Simulation summary

Mg3VO4 (Cmmm)
functional: r²SCAN-L
remark: not the ground state
largest single-site spin moment (m_max): 2.598 μB

MoN₂F₄ (#2), at 2 GPa
functional: hybrid DFT (HSE06)
largest single-site spin moment (m_max): 1.215 μB

InGaAlVAs4 (Pm), +0.8% uniaxial strain along [100]
functional: r²SCAN+D3(BJ)
largest single-site spin moment (m_max): 1.910 μB
energy relative to the unstrained structure: 0.408 meV per atom
σ_uniaxial (tensile > 0): 0.685 GPa

Pb₂NiF₆ (lead nickel fluoride) (#147)
functional: SCAN0
largest single-site spin moment (m_max): 1.830 μB

ordered MnS₀.₄Te₀.₆ (#160)
functional: hybrid DFT (HSE06)
remark: not the ground state
largest single-site spin moment (m_max): 4.663 μB

Cu₂MnZrTe₄ (copper manganese zirconium telluride) (#42)
functional: WC
largest single-site spin moment (m_max): 4.209 μB

Y₃MoO₆ (yttrium molybdenum oxide) (#148)
functional: HISS
largest single-site spin moment (m_max): 2.052 μB

Na₂MnSnTe₄ (sodium manganese tin telluride) (#81)
functional: DFT-LDA
largest single-site spin moment (m_max): 3.864 μB

Mn2RuC6P6 (P-31m)
functional: DFT (r2SCAN)
remark: not the ground state
largest single-site spin moment (m_max): 4.278 μB

Sr₂MnSnO₆ (strontium manganese tin oxide) (#87), +2.4% biaxial strain in the (001) plane
functional: LDA+U
largest single-site spin moment (m_max): 2.875 μB

manganese hexafluorozirconate (#225), on the lattice of MnTiF6
functional: MGGAC
largest single-site spin moment (m_max): 4.615 μB

LiFeBr4 (I-4), on the lattice of LiFeCl4
functional: HISS
remark: doubtful: it relaxed to a cell whose proportions differ from the given one's by over 8%
largest single-site spin moment (m_max): 4.071 μB

L12 Fe₃Pt (#221)
functional: hybrid DFT (HSE06)
largest single-site spin moment (m_max): 3.321 μB
expt.: ordered moment = 2.7 μB (for Fe)

LaFeF₆ (lanthanum iron fluoride) (#225), +1.6% biaxial strain in the (110) plane, other dimensions held
functional: hybrid DFT (HSE06)
largest single-site spin moment (m_max): 4.304 μB
energy relative to the unstrained structure: 5.392 meV per atom
half-trace of the in-plane stress tensor (compression negative): 2.682 GPa

AgCuF₆ (silver copper fluoride) (#148)
functional: hybrid DFT (HSE06)
largest single-site spin moment (m_max): 1.249 μB

MnSiO3 (Pmma)
functional: TASK
remark: not the ground state
largest single-site spin moment (m_max): 4.602 μB

FrFeF6 (R-3)
functional: hybrid DFT (HSE06)
largest single-site spin moment (m_max): 2.627 μB

cesium hexafluoroosmate(V) (#166)
functional: DFT-LDA
largest single-site spin moment (m_max): 2.018 μB

inverse Heusler CoTi₂Si, on the lattice of Ti2CoGa
functional: DFT (r2SCAN)
largest single-site spin moment (m_max): 1.600 μB

CoCaOS (#36), +3% shear strain between [010] and [100]
functional: HISS
largest single-site spin moment (m_max): 2.488 μB
energy relative to the unstrained structure: 1.936 meV per atom
shear stress τ: 1.204 GPa
expt.: unstrained CoCaOS (P63mc): ordered moment = 2.72 μB (for Co, 8 K, neutron powder diffraction)

CuAgCoBr₄ (copper silver cobalt bromide) (#82), +3% uniaxial strain along [110]
functional: r²SCAN+rVV10
largest single-site spin moment (m_max): 2.494 μB
energy relative to the unstrained structure: 0.868 meV per atom
σ_uniaxial (tensile > 0): 0.356 GPa

V-Sn compound VSn₃ (#139)
functional: r²SCAN+D3(BJ)-ATM
remark: doubtful: differences from other cells or methods may come from unequal k-meshes, smearings or other settings
largest single-site spin moment (m_max): 3.063 μB

Cs₂KMoCl₆ (cesium potassium molybdenum chloride) (#225)
functional: PBEsol+SOC
largest single-site spin moment (m_max): 2.400 μB
largest single-atom μ_orb (magnitude): 0.063 μB

BaMnWO6 (P312), -1% uniaxial strain along [11-20]
functional: DFT (r2SCAN)
largest single-site spin moment (m_max): 2.644 μB
energy relative to the unstrained structure: 0.649 meV per atom
σ_uniaxial (tensile > 0): -1.424 GPa

Na₂RuCl₆ (sodium ruthenium chloride) (#148)
functional: rVV10+SOC
largest single-site spin moment (m_max): 1.405 μB
largest single-atom μ_orb (magnitude): 0.217 μB

RuMn₂C₆As₆ (#162)
functional: LAK
largest single-site spin moment (m_max): 4.236 μB

K2NiF2Br2 (C2/m)
functional: PBEsol+U
largest single-site spin moment (m_max): 1.710 μB

SrCuF₄ (strontium copper fluoride) (#140)
functional: TASK
largest single-site spin moment (m_max): 0.759 μB

YbMn₂Sb₂ (ytterbium manganese antimonide) (#164)
functional: hybrid DFT (HSE06)
largest single-site spin moment (m_max): 4.468 μB
expt.: ordered moment = 3.6 μB (for Mn, give or take 0.1, by neutron diffraction)

stannite-type InMn₂CuSe₄ (#121), -2.25% biaxial strain in the (001) plane, other dimensions held
functional: DFT-LDA
largest single-site spin moment (m_max): 4.489 μB

AgFeI₄ (silver iron iodide) (#82)
functional: PBEsol+SOC
remark: not the ground state
largest single-site spin moment (m_max): 3.490 μB
largest single-atom μ_orb (magnitude): 0.125 μB

CuSO4 (I-4)
functional: r²SCAN+D4
largest single-site spin moment (m_max): 0.717 μB
expt.: CuSO4 (Pnma): ordered moment = 1 μB (for Cu, roughly, by neutron diffraction)